Computed values

crystal, symmetry, experimental value, theory, remark, highest zone-center phonon frequency [cm⁻¹]
Pb2Ti3O8, C2/m, -, GGA-PBEsol, without LO-TO splitting, 662
Mo2Se3Te, Pm, -, rVV10, without LO-TO splitting, 314
Sc5SiS5, C2/m, -, MACE-MPA-0 (machine-learned potential), without LO-TO splitting, 353
HgZn2S2Se, R3m, -, Stillinger-Weber (force field), without LO-TO splitting, 451
beta-Mn-type Pd3Ag2S, -, -, PET-OMAD-S (machine-learned potential), without LO-TO splitting, 415
KAsF6, C2/m, "KAsF6 (R-3): highest zone-centre phonon 703 cm⁻¹ (powder, infrared absorption)", PET-MAD-S 1.6 (machine-learned potential), without LO-TO splitting, 691
Ti6Bi2N, P-3m1, -, PET-OMAD-S (machine-learned potential), without LO-TO splitting, 573
TaNbAgS4, P3m1, -, rVV10, without LO-TO splitting, 403
La6Te3SeS2, C2/m, -, GGA-PBEsol, without LO-TO splitting, 268
ScPd7As2, I4/mmm, -, GGA-PBEsol, without LO-TO splitting, 239
Ag3MnF7, Cm, -, GGA-PBEsol, without LO-TO splitting, 580
PdAuIn2, P-3m1, -, GGA-PBEsol, without LO-TO splitting, 197
NiAu4Sn10, R-3m, -, MACE-MPA-0 (machine-learned potential), without LO-TO splitting, 168
Ru3CuAl8, Immm, -, MACE-MPA-0 (machine-learned potential), without LO-TO splitting, 418
HfPdGa2, Pnma, -, PET-MAD-S 1.6 (machine-learned potential), without LO-TO splitting, 244
Cd5Se4Te, I-4, -, bond-order (force field), without LO-TO splitting, 225